{"compound": "CsNdO2", "space_group": "R-3m", "system": "at 4 GPa", "method": "DFT-PBEsol", "volume [Å³ per atom]": 18, "measured": "CsNdO2 (P63/mmc) at ambient pressure: volume 20.03 Å³/atom (diffraction)"}
{"compound": "ZrPtPd2", "space_group": "Cmcm", "method": "MACE-MPA-0 (machine-learned potential)", "volume [Å³ per atom]": 17}
{"compound": "InAlPAs", "space_group": "Pmm2", "system": "+1.5% uniaxial strain along [001]", "method": "M05", "calculated band gap [eV]": 2.4}
{"compound": "zinc-blende gallium(III) arsenide", "space_group": "F-43m", "method": "DFT (LDA)", "volume [Å³ per atom]": 22, "measured": "volume 22.59 Å³/atom (diffraction)"}
{"compound": "Cu2GeSTe2", "space_group": "Imm2", "system": "+1.5% uniaxial strain along [001]", "method": "DFT-r2SCAN", "D(E) averaged from about 0.2 eV below to about 0.2 eV above E_F [states/eV per atom]": 0.256, "elastic strain energy [meV per atom]": 0.585, "σ_uniaxial (tensile > 0) [GPa]": 0.559}
{"compound": "Co3NiF4Br4", "space_group": "Cm", "method": "r²SCAN+rVV10", "remark": "doubtful", "orientationally averaged effective hole mass (harmonic average) [m₀]": 5.726}
{"compound": "Ca2HgNP", "space_group": "P4/mmm", "method": "TM", "volume [Å³ per atom]": 20}
{"compound": "MgZnO2", "space_group": "I41/amd", "system": "-2.4% uniaxial strain along [001]", "method": "DFT-r2SCAN", "orientation-averaged phonon thermal conductivity at 300 K [W/(m·K)]": 18.08, "κ_ph(300 K) perpendicular to the c axis [W/(m·K)]": 18.03, "lattice thermal conductivity in the c direction at 300 K [W/(m·K)]": 18.19, "mean phonon thermal conductivity κ_ph at 300 K, excluding phonon-isotope scattering [W/(m·K)]": 18.35}